Simulation summary

Q: What does PBEsol give for GeSiN2O (Cm)?
A: The unit cell dimension a is 5.637 angstrom, the length of lattice vector b is 9.108 angstrom, the cell length c is 4.995 angstrom, the density is 3.748 g/cc and the mean distance to the closest neighbouring atom is 1.712 angstrom.

Q: What does PBEsol give for Hf2Mo2CN3 (P-6m2, no. 187) (+1.5% [11-20] uniaxial strain)?
A: The mean transverse strain ε_trans is -0.337 %.

Q: What does HSE06@PBE give for In2GaAl3P2N4 (P1, no. 1) (ε_biax = +2.4% in the (001) plane)?
A: The computed direct band gap is 1.985 eV.

Task: estimate the MACE-MPA-0 (machine-learned potential) result for SnCSi2O8 (C2, no. 5) (ε_biax = -2.25% in the (001) plane).
Answer: energy difference ΔE with respect to the unstrained lattice 2.027 meV atom⁻¹ and average in-plane stress (tensile positive) -1.171 GPa

Task: estimate the PBE+D3 result for cubic RbPbI3 (Pm-3m).
Answer: computed direct band gap 1.281 eV

Task: estimate the HSE06 result for YSc2N3 (Immm, no. 71).
Answer: computed band-gap energy 0.9 eV

Task: estimate the r2SCAN result for MgReSbBi (I4/mmm, no. 139) (remark: doubtful: it includes the strain energy of another functional's geometry).
Answer: formation enthalpy 0.4 eV atom⁻¹

As measured, ZrO2 (monoclinic, P21/c) has a smallest direct gap of 5.3 eV (electron energy loss spectroscopy).
Q: What does PBE0 give for rutile-type zirconium dioxide?
A: The computed direct band gap is 6.001 eV.

Task: estimate the PBE+D3(BJ) result for TaWSSe3 (P3m1, no. 156).
Answer: atomic volume 20 Å3/atom

Q: What does PET-MAD-S 1.6 (machine-learned potential) give for InGaAsSb (P3m1) (on the lattice of InAlAsSb)?
A: The B_0 is 50 GPa.

Task: estimate the LDA result for GaSBr (Pmmn, no. 59) (-3.6% [010] uniaxial strain).
Answer: energy difference ΔE with respect to the unstrained lattice 6.502 meV atom⁻¹ and tension-positive uniaxial stress -2.614 GPa

Q: What does PBEsol give for Co2GeSi2 (I4/mmm, no. 139)?
A: The atomic volume is 14 Å3/atom.

Q: What does LDA give for ReMoO6 (P4/mmm, no. 123) (ε_biax = -1% in the (001) plane) (remark: doubtful)?
A: The d_min(Re–first shell) is 1.833 angstrom.

Q: What does SevenNet-l3i5 (machine-learned potential) give for Al3InP4 (P-43m, no. 215) (ε_biax = +1% in the (001) plane, all other strains zero)?
A: The lowest ω_opt(Γ) (< 0 if imaginary) is 103.6 cm^-1.

Q: What does PBE+D3(BJ) give for Cs3P (Fm-3m, no. 225) (P = 2 GPa)?
A: The arithmetic mean of the Voigt and Reuss shear moduli is 7.18 GPa, the E_Hill is 19.60 GPa, the C11 is 25.83 GPa, the C12 is 23.28 GPa and the C44 is 18.27 GPa.

Task: estimate the GFN1-xTB (tight binding) result for HfSi7C8 (Pm) (remark: doubtful).
Answer: reciprocal of the direction-averaged inverse hole effective mass 4.383 m0